DFT results

* Si2CGe (R3m, No. 160): DFT-PBE volume 15.4 Å³/atom
* TiNbN2 (P-6m2), +3% uniaxial strain along [0001], other dimensions held: DFT-r2SCAN density of states within about 0.2 eV of the Fermi level 0.442 states/eV per atom, mean Fermi velocity 3.568 10⁵ m/s
* Fe2Co4InSi (R-3m, No. 166): SevenNet-0 (machine-learned potential) volume 12.2 Å³/atom
* CdFeTe3O8 (C2): PBE+U formation energy -1.55 eV/atom
* HfSnO4 (P-4m2, No. 115): MACE-MPA-0 (machine-learned potential) formation energy -2.65 eV/atom
* Cs4TiGeCl12 (R-3m): DFT (LDA) (remark: doubtful: it includes the strain energy of another functional's geometry) formation energy -1.87 eV/atom
* AlB2-type hafnium diboride, +0.8% biaxial strain in the (0001) plane: DFT (LDA) volume 9.6 Å³/atom [experimental value: unstrained HfB2 (P6/mmm): volume 9.90 Å³/atom (diffraction)]
* lithium niobite (LiNbO2): DFT-PBEsol volume 9.4 Å³/atom [experimental value: volume 9.66 Å³/atom (diffraction)]
* HfNbTi2O8 (Pmmm, No. 47), +2% biaxial strain in the (001) plane, other dimensions held: DFT-PBEsol density of states within about 0.4 eV of the Fermi level 0.445 states/eV per atom, energy relative to the unstrained cell 15.72 meV/atom, mean in-plane stress, positive in tension 11.10 GPa
* MgZnCl4 (P2/m, No. 10): PBE+D3(BJ) shear modulus (Hill average) 12.50 GPa, Young's modulus (Hill average) 31.92 GPa, Poisson's ratio (Hill average) 0.277
* Mg4As2O9 (P-3c1, No. 165), -1.2% biaxial strain in the (0001) plane: DFT-PBE electron effective mass 0.39 m_e
* BaPbZr2O6 (P4/mmm, No. 123), -1.5% uniaxial strain along [110]: DFT-PBE (remark: doubtful) hole mass (harmonic mean over directions) 1.570 m_e